Calculations on Pd4GeSi3 [R3] with PBE yield a theoretical band gap of 0.00 eV.
Calculations on tetragonal CuBr [P4/nmm] (lattice fixed to that of CuI) with LDA yield a theoretical band gap of 0.93 eV. Experimentally, unstrained CuBr (F-43m) has a band gap of 3.08 eV.
Calculations on rock-salt LiBr [Fm-3m] (shear strain of +3.6% between the [001] and [110] directions) with PBEsol yield a theoretical band gap of 4.86 eV. As measured, unstrained LiBr (Fm-3m) has an optical gap of 7.2 eV (lowest absorption peak).
Calculations on tetragonal perovskite TiBaO3 ((110) in-plane biaxial strain of +2%) with HSE06 yield a theoretical band gap of 3.19 eV. In the lab, unstrained TiBaO3 (P4mm) shows a band gap of 3.55 eV (polycrystal, optical band gap).
With MS2, we obtain for hexagonal CuSrSb [P63/mmc] (+2% uniaxial strain parallel to [0001]) a theoretical band gap of 0.00 eV.
Calculations on cubic LaAlO3 [Pm-3m] (-1.2% biaxial strain in the (111) plane) with GW (G0W0@PBE) yield a theoretical band gap of 4.83 eV. In experiments on unstrained LaAlO3 (amorphous), the band gap is 5.6 eV.
With PBEsol, we obtain for Sn2Si3 [Imm2] a theoretical band gap of 0.00 eV.
With LAK, we obtain for tetragonal Ir2Sr2O5 [P4/mmm] a theoretical band gap of 0.00 eV.
With rev-vdW-DF2, we obtain for monoclinic Nb2TiHfN4 [P2/m] ((001) in-plane biaxial strain of +1.5%) a theoretical band gap of 0.00 eV.
With r2SCAN, we obtain for monoclinic Al2InN3 [Cm] a theoretical band gap of 2.11 eV.
With HSE06@PBE, we obtain for orthorhombic ZnCdSSe [Pmm2] ((100) in-plane biaxial strain of +1.5%) a theoretical band gap of 1.76 eV. Experimentally, Cd0.5Zn0.5S0.5Se0.5 (wurtzite, P63mc) has a band gap of 2.43 eV (film, 300 K, optical transmission).
With PBEsol+SOC, we obtain for trigonal Sn3Ge2C [P3m1] ((0001) in-plane biaxial strain of -2.4%) a theoretical band gap of 0.00 eV.
Calculations on rhombohedral Pb2TlCsF6 [R3] ((0001) in-plane biaxial strain of +0.5%) with PBE0@PBE yield a theoretical band gap of 5.31 eV.
Calculations on orthorhombic Sn2CTe6 [C222] (at 1 GPa) with PBE yield a theoretical band gap of 0.00 eV.
With HSE06@PBE, we obtain for orthorhombic Zr2MgO5 [Cmcm] ((001) in-plane biaxial strain of -0.75%) a theoretical band gap of 6.47 eV.
Calculations on monoclinic Y4AsO4Cl [P2/m] (+0.5% uniaxial strain parallel to [010]) with RPBE yield a theoretical band gap of 1.11 eV.